DFT results

Experiment gives PtV (P4/mmm) a volume of 14.08 Å³/atom (diffraction).
Q: What does PBEsol give for L10 PtV?
A: The V/N is 13.8 A^3/atom.

Q: What does EAM (force field) give for Co<sub>2</sub>PdPt (space group P4/mmm)?
A: The V/N is 13.0 A^3/atom.

Task: estimate the LDA result for PtSeTe (space group Pmn2<sub>1</sub>).
Answer: V/N 22.5 A^3/atom

Task: estimate the r2SCAN+rVV10 result for NbMo2Se2Te4 (space group P3m1) (-4.5% biaxial strain in the (0001) plane).
Answer: V/N 23.4 A^3/atom

Task: estimate the optPBE-vdW result for VW (space group Fd-3m).
Answer: V/N 14.9 A^3/atom

In the lab, unstrained TiO (Fm-3m) shows a volume of 9.89 Å³/atom (diffraction).
Task: estimate the AM05+U result for ε-titanium monoxide (-1.6% biaxial strain in the (10-10) plane).
Answer: V/N 10.4 A^3/atom

Q: What does r2SCAN+rVV10 give for NiZnGaAl (space group F-43m)?
A: The V/N is 13.1 A^3/atom.

Q: What does HSE06 give for La3RuZn2 (space group P4/mmm)?
A: The V/N is 25.5 A^3/atom.